Computed values

Compound	Symmetry	experimental value	Method	Atomic volume [Å3/atom]
CsRbSnBr4Cl2	I-4m2	-	DFT (PBE)	37
CdI2-type GeI2	P-3m1	GeI2 (P-6m2): volume 32.94 Å³/atom (diffraction)	rev-vdW-DF2	36
GaAl2In2As5	C2	-	MACE-MPA-0 (machine-learned potential)	26
PbMgLi2	P63/mmc	PbMgLi2 (Fm-3m): volume 19.49 Å³/atom (diffraction)	PET-OMat-S (machine-learned potential)	23